First-principles data

YCo3 (#63)
functional: r2SCAN
E_f: -0.05 eV atom⁻¹

gallium(II) sulfide (#12)
functional: r2SCAN+D4
volume: 21.8 Å³/atom
experiment: GaS (P63/mmc): volume 21.57 Å³/atom (diffraction)

Na5LiSi2O7 (#2)
functional: r2SCAN
volume: 11.9 Å³/atom

CaVSiO5 (#9)
functional: r2SCAN
E_f: -3.06 eV atom⁻¹

Ba3CaTa2O9 (P-3m1)
functional: r2SCAN
mass per unit volume: 7.21 g/cm^3
formation energy with respect to competing phases: -70 meV/atom
atomisation energy per atom: 6.66 eV atom⁻¹

CsAgPtCl6 (#216)
functional: LDA
magnetization M: 0.00 μB/atom

Rb3LaCl6 (Fm-3m)
functional: r2SCAN
magnetization M: 0.00 μB/atom

Bi2NiFeO6 (#99)
functional: r2SCAN+U
mass per unit volume: 8.31 g/cm^3
formation energy with respect to competing phases: 121 meV/atom
DOS at the Fermi level: 0.05 per eV per atom

Sm2Mo2O7 (#88)
functional: HSE06
remark: 4f levels left out
Eg (HSE06): 0.89 eV

rhodium oxyhydroxide (#31)
functional: r2SCAN+rVV10
volume: 8.2 Å³/atom

Li3CrF6 (P-31c)
functional: r2SCAN+U
E_f: -3.13 eV atom⁻¹

sodium nitrate (#2)
functional: r2SCAN
mass per unit volume: 2.22 g/cm^3
atomisation energy per atom: 3.85 eV atom⁻¹
experiment: NaNO3 (R-3c): cohesive energy 3.7216 eV per atom (enthalpy of atomisation at 298 K); NaNO3 (soda nitre, R-3c): density 2.3 g/cm³